Computed values

monoclinic Al6Ag (C2/m, #12); DFT-PBEsol; lattice constant a: 8.770 Å; lattice constant b: 4.055 Å; lattice constant c: 6.506 Å; density: 3.904 g/cm³; mean distance to the nearest neighbour: 2.765 Å; β of the conventional cell: 97.42 °
4H-GeC (P63mc), under -2% of biaxial strain in the (0001) plane; DFT-PBEsol; lattice constant a: 3.157 Å; lattice constant c: 10.62 Å
SiO2 (P21); DFT-PBEsol; lattice constant a: 5.006 Å; lattice constant b: 8.333 Å; lattice constant c: 5.088 Å; density: 2.159 g/cm³; mean distance to the nearest neighbour: 1.615 Å; β of the conventional cell: 119.4 ° [measured: SiO2 (phase not stated): density = 2.6 g/cm³ (298 K)]
trigonal WMoTe2Se2 (P3m1, #156); rev-vdW-DF2; lattice constant a: 3.418 Å; lattice constant c: 13.53 Å
FeB-type TiSi (Pnma, #62); DFT-PBE; lattice constant a: 6.538 Å; lattice constant b: 3.651 Å; lattice constant c: 5.010 Å; density: 4.219 g/cm³; mean distance to the nearest neighbour: 2.489 Å; shortest distance between two atoms: 2.410 Å [measured: a = 6.55, b = 3.64, c = 4.99 Å (published cell of synthetic TiSi, on the paper's own axes), density = 4.34 g/cm³ (FeB type)]
tetragonal CoFe4 (I4/m, #87); DFT-PBEsol; lattice constant a: 6.270 Å; lattice constant c: 2.797 Å; density: 8.527 g/cm³; mean distance to the nearest neighbour: 2.421 Å; shortest distance between two atoms: 2.421 Å
orthorhombic Ta2O5 (Cmmm, #65), Nb_Ta defect, 1/8 substitution; DFT-PBEsol; lattice constant a: 3.844 Å; lattice constant b: 13.02 Å; lattice constant c: 3.864 Å; mean distance from the doped site to its 6 nearest neighbours: 1.993 Å; change in volume per atom: -0.082 %
monoclinic HfO2; DFT-PBE; lattice constant a: 5.164 Å; lattice constant b: 5.208 Å; lattice constant c: 5.346 Å [measured: a = 5.117, b = 5.175, c = 5.291 Å (on the paper's own axes)]
monoclinic ordered Al0.5Ga0.5As (Cm, #8); DFT (LDA); lattice constant a: 14.78 Å; lattice constant b: 3.975 Å; lattice constant c: 6.876 Å
tetragonal Ti3C2F (P-4m2, #115); DFT-PBEsol; lattice constant a: 2.901 Å; lattice constant c: 8.006 Å
cubic NiCo3Si8 (Pm-3m, #221); DFT-PBE; lattice constant a: 5.369 Å
cubic PbCsBr3; DFT-r2SCAN; lattice constant a: 5.937 Å; density: 4.602 g/cm³; mean distance to the nearest neighbour: 3.214 Å; mean distance from Pb to its 6 nearest neighbours: 2.968 Å [measured: a = 5.874 Å (perovskite, high-temperature form); PbCsBr3 (orthorhombic, Pnma): density = 4.86 g/cm³]
rhombohedral SnScSbTe4 (R3m, #160); rev-vdW-DF2; lattice constant a: 4.280 Å; lattice constant c: 41.62 Å
SnCd2O4, (010)-cut slab, roughly 10 angstroms thick; DFT-PBEsol; lattice constant a: 3.194 Å; lattice constant b: 5.564 Å; mean distance to the nearest neighbour: 2.102 Å; height between the outermost atoms: 8.684 Å
monoclinic IrRu2TiO8 (P2/m, #10); DFT-PBE; lattice constant a: 4.558 Å; lattice constant b: 3.112 Å; lattice constant c: 9.124 Å; density: 7.316 g/cm³; mean distance to the nearest neighbour: 1.976 Å; β of the conventional cell: 90.00 °
NaOH (Pbcm); DFT-PBEsol; lattice constant a: 3.093 Å; lattice constant b: 6.000 Å; lattice constant c: 6.211 Å
In2SeS (P63mc); PBE+D3(BJ); lattice constant a: 3.951 Å; lattice constant c: 16.44 Å; density: 5.091 g/cm³; mean distance to the nearest neighbour: 2.595 Å; mean spacing of the layers: 8.220 Å
bct In, Al_In defect, 1/27 substitution; DFT (LDA); lattice constant a: 3.305 Å; lattice constant c: 4.459 Å; mean distance from the doped site to its 12 nearest neighbours: 3.212 Å; change in volume per atom: -0.879 %
hexagonal ordered Ta0.5Nb0.5N (P-6m2, #187); DFT-r2SCAN; lattice constant a: 2.960 Å; lattice constant c: 5.601 Å
orthorhombic InAu3 (Pmmn, #59), Sn_In defect, x_Sn = 12.5%; DFT-r2SCAN; lattice constant a: 4.724 Å; lattice constant b: 6.006 Å; lattice constant c: 5.219 Å; mean distance from the doped site to its 12 nearest neighbours: 2.989 Å; change in volume per atom: 0.322 %
rhombohedral Al2Sc2YN5 (R3m, #160); DFT-r2SCAN; lattice constant a: 3.132 Å; lattice constant c: 38.08 Å
trigonal MoWS2Te2 (P3m1, #156), As_S defect (next to 3 Mo), 1/8 substitution; PBE+D3(BJ); lattice constant a: 3.332 Å; lattice constant c: 12.63 Å; mean distance from the doped site to its 3 nearest neighbours: 2.519 Å; change in volume per atom: 0.040 %
triclinic Se5S (P1, #1), Sb_Se defect (site 2 of 5), x_Sb = 4%; rev-vdW-DF2 (remark: doubtful); lattice constant a: 4.103 Å
orthorhombic CrPbO4 (Cmmm, #65); DFT-PBEsol; lattice constant a: 6.673 Å; lattice constant b: 6.720 Å; lattice constant c: 3.129 Å; density: 7.650 g/cm³; mean distance to the nearest neighbour: 1.948 Å; shortest distance between two atoms: 1.889 Å [measured: CrPbO4 (P21/c): density = 6.123 g/cm³]